Simulation summary

Within r2SCAN, V3Al (Pm-3n) (+0.75% uniaxial strain along [110]) is found to have a net magnetization of 0.0 μ_B/atom.
Within HSE06, Co<sub>2</sub>FeGa (#225) (under uniaxial strain of +1.5% in the [111] direction) is found to have a net magnetization of 1.6 μ_B/atom. In the lab, unstrained Co2FeGa (Fm-3m) shows a saturation moment per atom of 1.3 μB (low temperature compared to Tc, SQUID magnetometry).
BrI<sub>3</sub>MgV (#12) was studied in r²SCAN+D3(BJ), where its net magnetization equals 0.5 μ_B/atom.
Within r2SCAN, AlMnNi<sub>2</sub> (#225) is found to have a net magnetization of 1.2 μ_B/atom.
Within r2SCAN, manganese disulphide (#166) is found to have a net magnetization of 1.0 μ_B/atom.
Within r2SCAN, dicobalt boride (#140) (8 GPa) is found to have a net magnetization of 0.9 μ_B/atom. Measurements on Co2B (I4/mcm) find a net moment of 0.54 μB/atom (at a low temperature, by magnetometry, on a single crystal).
Within vdW-DF-C09, FeC2N2S2 (P-1) is found to have a net magnetization of 0.0 μ_B/atom.
PtS<sub>3</sub>TeV (#156) was studied in PBEsol, where its net magnetization equals 0.2 μ_B/atom.
Within PBEsol, Mg<sub>3</sub>Mn<sub>3</sub>Se<sub>4</sub>Te<sub>2</sub> (#156) (remark: not the ground state) is found to have a net magnetization of 1.2 μ_B/atom.
Within WC, BaFe<sub>2</sub>NSi<sub>2</sub> (#139) is found to have a net magnetization of 0.4 μ_B/atom.
Au<sub>2</sub>CrFePd<sub>8</sub> (#69) was studied in BLYP (remark: not the ground state), where its net magnetization equals 0.6 μ_B/atom.
SrCaFe4Ge4 (Cmmm) was studied in PBEsol+SOC, where its net magnetization equals 0.8 μ_B/atom.